DFT results

Bi2Po2Se (space group R-3m, No. 166); r²SCAN+D4; volume 34.5 Å³ per atom
LaCa4NaN2 (space group R-3m, No. 166); r²SCAN+rVV10; volume 28.6 Å³ per atom
Na3AgS2 (space group Ibam); r²SCAN+rVV10; volume 22.6 Å³ per atom [measured: volume 23.06 Å³/atom (diffraction)]
zinc-blende GaP; r²SCAN+D4; volume 20.0 Å³ per atom [measured: volume 20.24 Å³/atom (diffraction)]
Y2(CO3)2(SO4) (space group P21212); r²SCAN; volume 13.8 Å³ per atom
PaNaO3 (space group R3c, No. 161); r²SCAN+rVV10; volume 14.6 Å³ per atom
RhV3 (space group R-3m, No. 166); r²SCAN+rVV10; volume 13.6 Å³ per atom [measured: RhV3 (Pm-3n): volume 13.54 Å³/atom (diffraction)]
SnRu3C (space group Pm-3m, No. 221); r²SCAN; volume 13.5 Å³ per atom
TiNiSi-type OsNbSi; r²SCAN; volume 14.9 Å³ per atom
Zn2BaF6 (space group P-31m, No. 162); r²SCAN; volume 15.4 Å³ per atom
O3-CrLiO2; r²SCAN+U; volume 8.7 Å³ per atom [measured: volume 8.76 Å³/atom (diffraction)]
CuHo2Sb4 (space group Pccm, No. 49); r²SCAN+rVV10; volume 24.4 Å³ per atom